HSE06 hybrid DFT gives rhombohedral CoPt₂Pd₃ (space group R32, rhombohedral) a volume of 14.7 Å³ per atom.
r2SCAN meta-GGA gives tetragonal Hf₅Mn₄Cu (space group P4/mmm, tetragonal) a volume of 16.7 Å³ per atom.
EAM (force field) predicts that hexagonal AgCu₇ (space group P6̄m2, hexagonal) has a volume of 13.9 Å³ per atom.
HISS predicts that tetragonal Cu₈Ru (space group I4/mmm, tetragonal) has a volume of 12.1 Å³ per atom.
EAM (force field) predicts that cubic Pt₇Cu (space group Fm3̄m, cubic) has a volume of 14.5 Å³ per atom. In experiments on it, the volume is 14.77 Å³/atom (diffraction).
DFT-LDA gives ScInSe3 (space group P21/m) a volume of 23.7 Å³ per atom.
r2SCAN meta-GGA predicts that hexagonal tantalum carbide (TaC) (space group P6₃/mmc, hexagonal) has a volume of 13.1 Å³ per atom. In the lab, TaC (Fm-3m) shows a volume of 11.04 Å³/atom (diffraction).
GFN1-xTB (tight binding) predicts that orthorhombic Nb₁₁Ta (space group Cmmm, orthorhombic) (P = 6 GPa) has a volume of 18.0 Å³ per atom.
r2SCAN+D4 predicts that monoclinic bismuth selenide (Bi₂Se₃) (space group P2₁/m, monoclinic) has a volume of 30.8 Å³ per atom. In experiments on Bi2Se3 (R-3m), the volume is 28.38 Å³/atom (diffraction).
revTPSS predicts that Cs2SnCl4I2 (space group I4/mmm) has a volume of 38.0 Å³ per atom.
GGA-PBEsol gives orthorhombic Lu₂Ir₅B₄ (space group Fmmm, orthorhombic) a volume of 13.3 Å³ per atom.
DFT-LDA gives orthorhombic PtAgCuAl (space group Pmmm, orthorhombic) (-1.6% (001) biaxial strain) a volume of 13.7 Å³ per atom.
SevenNet-0 (machine-learned potential) gives orthorhombic WCrNi₆ (space group Pmm2, orthorhombic) (-2% uniaxial strain parallel to [010]) a volume of 11.4 Å³ per atom.
r2SCAN meta-GGA predicts that rhombohedral Rb₂K₂HgP₂ (space group R3̄m, rhombohedral) has a volume of 38.0 Å³ per atom.
GGA-PBEsol gives cubic V₆GeSn (space group Pm3̄, cubic) (P = 6 GPa) a volume of 13.5 Å³ per atom.
r2SCAN meta-GGA gives tetragonal MgIn₂ (space group I4/mmm, tetragonal) (+4.5% uniaxial strain parallel to [110]) a volume of 24.1 Å³ per atom.
GGA-PBEsol predicts that trigonal Ru₃Al₂Co₇ (space group P3m1, trigonal) has a volume of 11.6 Å³ per atom.
r2SCAN+rVV10 gives TiZr2S2Se4 (space group P3m1) (at 0.5 GPa) a volume of 23.2 Å³ per atom.
N12 predicts that Sr2SiPtO6 (space group I4/m) has a volume of 10.9 Å³ per atom.
PET-OMat-S (machine-learned potential) gives tetragonal Mn₄Co₂SnSi (space group P4̄m2, tetragonal) a volume of 12.3 Å³ per atom.
PET-MAD-S 1.6+D3(BJ) (machine-learned potential) predicts that CdHg3Te4 (space group R3m) has a volume of 34.8 Å³ per atom.
r2SCAN+D3(BJ)-ATM predicts that trigonal Sc₂CuIn₃ (space group P3m1, trigonal) has a volume of 21.1 Å³ per atom.
r2SCAN meta-GGA predicts that hexagonal lanthanum yttrium oxide (LaYO₃) (space group P6̄m2, hexagonal) (-1.6% (0001) biaxial strain) has a volume of 20.1 Å³ per atom.
HSE06+D3 predicts that monoclinic C₅FeO₅ (space group C2/c, monoclinic) (+2.4% (100) biaxial strain) has a volume of 16.5 Å³ per atom. Experiment gives unstrained C5FeO5 (C2/c) a volume of 16.01 Å³/atom (diffraction).